First-principles data

orthorhombic Al2La2Sr (space group Cmmm) / HISS / electronic DOS in a window of about ±0.2 eV centered on the Fermi energy: 0.882 states/eV per atom
hexagonal Lu2CN2O2 (space group P63/mmc) / DFT (r2SCAN) (remark: without LO-TO splitting) / highest phonon wavenumber at q = 0 (without LO–TO splitting): 2264 cm^-1
tetragonal Al3NiCu2 (space group P4/mmm) / DFT (PBEsol) / intrinsic resistivity at 300 K: 8.0 μΩ-cm
Ag5Cu (space group Pmmm) / hybrid DFT (HSE06) / lowest ω_opt(Γ) (< 0 if imaginary): 40.25 cm^-1
tetragonal HgCuLiSiS4 (space group I-4) / PET-MAD-S 1.6 (machine-learned potential) / lowest ω_opt(Γ) (< 0 if imaginary): 49.93 cm^-1
orthorhombic CdZnPtRh (space group Pmmm) / AM05 / electronic DOS in a window of about ±0.2 eV centered on the Fermi energy: 0.282 states/eV per atom / orientationally averaged unscreened plasma frequency: 5.260 eV / bulk resistivity × MFP, directional mean: 14.78 10⁻¹⁶ Ω m²
Ba2ZnWO6 (space group Fm-3m) / r²SCAN+SOC / V/N: 13.4 Å³/atom [lab value: volume = 13.37 Å³/atom (diffraction)]
orthorhombic ZnCd3O4 (space group Cmmm) / DFT (PBEsol) / V/N: 12.2 Å³/atom